Compound & Symmetry & System & Functional & Remark & Volume [Å3/atom] & experiment \\
\hline
rhombohedral ZnGa$_4$P$_4$S & R3m & (11$\bar{2}$0) biaxial strain, ε = +1% & DFT-r2SCAN & - & 20.5 & - \\
tetragonal Ba$_2$CrNbSO$_5$ & I4mm & - & OFR2 & not the ground state & 14.5 & - \\
hexagonal TaNi$_6$Si$_4$ & P$\bar{6}$m2 & - & DFT-r2SCAN & - & 11.7 & - \\
InAlP2 & R3m & - & PET-OMat-S+D3(BJ) (machine-learned potential) & - & 22.8 & - \\
orthorhombic tritantalum pentanitride & Cmcm & (010) biaxial strain, ε = +2.25% & DFT-r2SCAN & - & 13.1 & unstrained Ta3N5 (Cmcm): volume = 12.73 Å³/atom (diffraction) \\
Cr3Si-type Nb$_3$Rh & - & (001) biaxial strain, ε = +1.5% & DFT-HSE06 & - & 17.2 & unstrained Nb3Rh (Pm-3n): volume = 16.73 Å³/atom (diffraction) \\
trigonal BaMg$_2$N$_2$ & P$\bar{3}$m1 & - & DFT-PBEsol & - & 15.6 & - \\
rhombohedral Mg$_2$Zn$_3$S$_5$ & R3m & - & DFT-PBEsol & - & 20.5 & - \\
tetragonal V$_5$Mo$_2$ & I4/mmm & - & DFT-r2SCAN & - & 13.9 & - \\
orthorhombic GeSi$_5$C$_2$ & Amm2 & - & MACE-MPA-0 (machine-learned potential) & doubtful: it relaxed to a cell whose proportions differ from the given one's by over 8% & 14.8 & - \\
InSc3Ag2 & P4/mmm & - & PET-MAD-S 1.6 (machine-learned potential) & - & 20.8 & - \\
cubic YAl & Pm$\bar{3}$m & - & DFT-HSE06 & - & 23.2 & - \\
tetragonal ZrAl$_2$Ge & I4/mmm & - & r2SCAN+rVV10 & - & 17.2 & - \\
orthorhombic Ca$_3$GeS$_4$ & Pmm2 & - & rev-vdW-DF2 & - & 22.4 & - \\
tetragonal NbVF$_6$ & I4/mmm & (001) biaxial strain, ε = +4.5% & MACE-MPA-0 (machine-learned potential) & - & 18.5 & - \\
tetragonal CoIn$_2$Cu & P4/mmm & - & DFT-r2SCAN & not the ground state & 15.8 & - \\
ZrTi2InB & P4/mmm & - & HISS & - & 17.1 & - \\
rhombohedral tungsten(IV) telluride & R3m & - & DFT (LDA) & - & 24.1 & - \\
rhombohedral Li$_2$AgBiCl$_6$ & R3 & - & DFT-PBEsol & - & 22.5 & - \\
rhombohedral Ga$_4$Al$_3$P$_7$ & R3m & - & DFT-PBEsol & - & 20.3 & - \\
monoclinic AlB$_2$As$_3$ & Cm & - & DFT-r2SCAN & - & 16.6 & - \\
monoclinic Na$_2$MgSnTe$_4$ & P2/m & - & DFT-r2SCAN & - & 29.8 & - \\
rhombohedral In$_7$P$_2$As$_3$Sb$_2$ & R3m & uniaxially strained by -0.75% along [1$\bar{1}$00] & GFN1-xTB (tight binding) & - & 29.2 & - \\
Mg2Si & Fm-3m & +1.5% biaxial strain in the (110) plane & PET-OMAD-S (machine-learned potential) & - & 21.5 & unstrained Mg2Si (Fm-3m): volume = 21.34 Å³/atom (diffraction) \\
triclinic BeInAlTeSe$_3$ & P1 & - & r2SCAN+D3(BJ)-ATM & - & 25.6 & - \\
AgCuIn2Se4 & I-4 & at 4 GPa & PET-OMAD-S+D3(BJ) (machine-learned potential) & - & 23.5 & - \\
cubic indium orthoniobate & F$\bar{4}$3m & - & DFT-HSE06 & - & 29.1 & InNbO4 (P2/c): volume = 11.96 Å³/atom (diffraction) \\
trigonal In$_2$AsSb & P3m1 & - & DFT-HSE06 & - & 31.8 & - \\
monoclinic InGa$_3$Te$_{10}$ & Cm & - & PET-MAD-S 1.6+D3(BJ) (machine-learned potential) & - & 32.9 & - \\
MgBe2ZnS4 & P-42m & - & DFT-PBEsol & - & 17.3 & - \\
trigonal RuCoPbO$_6$ & P312 & under 6 GPa pressure & DFT-PBEsol & doubtful & 11.3 & - \\
monoclinic BeCdSe$_2$ & Cm & - & PET-OMat-S (machine-learned potential) & - & 22.8 & - \\